Simulation summary

In2 K1 Li1 Se4 (I-4, no. 82) by DFT-HSE06 -> calculated band gap 2.34 eV
MgLaZnIn2 (I-4m2) by DFT-r2SCAN -> calculated band gap 0.00 eV
Sr2CN2F2 (P-3m1), +1% uniaxial strain along [1-100] by HISS -> calculated band gap 5.55 eV
Bi4 O7 (P-1, no. 2), +2% (001) biaxial strain, out-of-plane dimension fixed by GW (G0W0 from r2SCAN) -> calculated band gap 2.32 eV; vs measured: unstrained Bi4 O7 (P-1): band gap 1.89 eV (optical gap quoted from earlier work)
Ir1 V1 Zr1 (Imma, no. 74) by BEEF-vdW -> calculated band gap 0.00 eV
Ge2 Hf1 O8 Zr1 (Cm, no. 8) by DFT-PBEsol -> calculated band gap 3.61 eV
beta-SiC, +3% equibiaxial strain in (111) by GFN1-xTB (tight binding) -> calculated band gap 1.81 eV; vs measured: unstrained SiC (3C, F-43m): band gap 2.2 eV (298 K)
Li1 Rh1 Sb1 Y1 (F-43m, no. 216) by DD-r2SCANH -> calculated band gap 1.04 eV
Zn2GaAl (C2/m) by DFT-HSE06 -> calculated band gap 0.00 eV
Cd2 Ge1 P4 Si1 (I-4, no. 82) by OFR2 -> calculated band gap 1.41 eV
Cu2 Sc1 Te4 Y1 (P2/m, no. 10) by GW (G0W0 from r2SCAN) -> calculated band gap 0.87 eV
O2 Sr1 Zn1 (Cmcm, no. 63), at the lattice parameters of BaZnO2 by DFT-HSE06 -> calculated band gap 3.15 eV; vs measured: O2 Sr1 Zn1 (Pnma): band gap 3.95 eV (nanostructure, optical absorption edge)
Ag2 S2 Se2 Si1 Zn1 (Fmm2, no. 42) by DFT-HSE06 -> calculated band gap 1.56 eV
PbHfO3 (R3c) by DFT-HSE06 -> calculated band gap 4.11 eV; vs measured: PbHfO3 (perovskite, Pbam): band gap 3.4 eV (optical measurement)
KBe2BO3F2 (R32), -0.75% biaxial strain in the (10-10) plane by DFT-HSE06 -> calculated band gap 8.19 eV; vs measured: unstrained KBe2BO3F2 (R32): optical gap 8.43 eV (UV absorption edge)
rutile VO2 (P42/mnm, no. 136), at 5 GPa by HSE12s (remark: doubtful) -> calculated band gap 0.97 eV; vs measured: VO2 (phase not stated) at ambient pressure: band gap 0.61 eV (semiconducting phase, from analysis of transport data, electrical measurements)
Au1 Nb1 (Cmme, no. 67) by DFT-HSE06 -> calculated band gap 0.00 eV
SrMg2P2 (P-3m1) by B1WC -> calculated band gap 2.20 eV
AuCu3-type LaSn3 by WC -> calculated band gap 0.00 eV; vs measured: band gap 0 eV (a metal, no gap)
Rh1 Ru2 (P-6m2, no. 187) by DFT-HSE06 -> calculated band gap 0.00 eV
Zr5NbAu2 (P-4m2) by DFT-PBEsol -> calculated band gap 0.00 eV
Ta1 V1 W2 (P2/m, no. 10) by DFT-HSE06 -> calculated band gap 0.00 eV
FrScS2 (P63/mmc) by DFT-HSE06 -> calculated band gap 2.55 eV
Bi1 Cs1 N1 (C2/m, no. 12), -1% equibiaxial strain in (010) by DFT-HSE06 (remark: doubtful: it relaxed to a cell whose proportions differ from the given one's by over 8%) -> calculated band gap 0.00 eV